Simulation summary

Compound, Space group, Case, Theory, Remark, Result, experiment
A15 V3Au, -, -, PBE, -, electronic density of states near the Fermi level (within about 0.2 eV) 1.809 states/eV per atom, -
C3 Ge2 Si4 Zr1, R3m, 3 GPa, PBEsol, doubtful, electronic density of states near the Fermi level (within about 0.2 eV) 0.317 states/eV per atom, -
bcc Fe, Im-3m, -, PBE, -, electronic density of states near the Fermi level (within about 0.2 eV) 0.959 states/eV per atom; Fermi velocity averaged over the Fermi surface 3.995 10⁵ m/s; spin polarization near the Fermi level 47.32 %; GH 86.46 GPa; Young's modulus (Voigt–Reuss–Hill average) 225.4 GPa; elastic stiffness constant C11 277.7 GPa, "shear modulus = 80.26 GPa (298 K, 99.9% Fe), Young's modulus = 210 GPa (welded), C11 = 233 GPa (bcc, single crystal, 298 K)"
InS, P63mc, -, PBEsol, doubtful, electronic density of states near the Fermi level (within about 0.2 eV) 0.488 states/eV per atom; Fermi velocity averaged over the Fermi surface 5.491 10⁵ m/s, -
Bi3 Ga5 P2, Imm2, -1.5% equibiaxial strain in (100), PBE, "doubtful: the k-mesh, or the interpolation on it, may be too coarse", electronic density of states near the Fermi level (within about 0.2 eV) 0.070 states/eV per atom, -
WIrO4, Cmmm, -1.6% uniaxial strain along [010], LDA, -, electronic density of states near the Fermi level (within about 0.2 eV) 0.278 states/eV per atom; E_strained − E_unstrained 4.244 meV per atom; stress along the uniaxial loading direction (positive for tension) -6.833 GPa, -
Cl3 P1 Sc2, P4/mmm, -, r2SCAN, -, electronic density of states near the Fermi level (within about 0.2 eV) 0.259 states/eV per atom, -
Nb1 S4 Sb1, P-6m2, +2% equibiaxial strain in (0001), PBE+D3(BJ), -, electronic density of states near the Fermi level (within about 0.2 eV) 0.708 states/eV per atom, -
O1 Rb1, Fm-3m, -, LDA, -, electronic density of states near the Fermi level (within about 0.2 eV) 2.808 states/eV per atom; Fermi velocity averaged over the Fermi surface 1.813 10⁵ m/s; relative total energy (P-62m phase taken as zero) 639.1 meV per atom, -
Fe3 Mn1 Ni1 Pt1, P4mm, -0.75% equibiaxial strain in (001), PBEsol, doubtful, electronic density of states near the Fermi level (within about 0.2 eV) 0.867 states/eV per atom; spin polarization near the Fermi level -0.58 %; maximum site-projected spin moment 2.608 μB; E_strained − E_unstrained 1.579 meV per atom; half-trace of the in-plane stress tensor (compression negative) -2.911 GPa, -
C40 vanadium disilicide, P6_422, -, PBE, -, electronic density of states near the Fermi level (within about 0.2 eV) 0.587 states/eV per atom; GH 148.4 GPa; Young's modulus (Voigt–Reuss–Hill average) 347.0 GPa; elastic stiffness constant C11 366.3 GPa; elastic stiffness constant C12 56.18 GPa; elastic stiffness constant C13 74.52 GPa, "shear modulus = 142 GPa, Young's modulus = 331 GPa, C11 = 357.8 GPa (experimental value quoted from Chu et al. 1996), C12 = 50.6 GPa (experimental value quoted from Chu et al. 1996), C13 = 68.1 GPa (experimental value quoted from Chu et al. 1996)"
Ge3 Pd1 Pt3 Si1, Pm, "(010)-plane biaxial strain: +1.6%, cell clamped out of plane", PBE, -, electronic density of states near the Fermi level (within about 0.2 eV) 0.287 states/eV per atom; E_strained − E_unstrained 8.020 meV per atom; half-trace of the in-plane stress tensor (compression negative) 4.578 GPa, -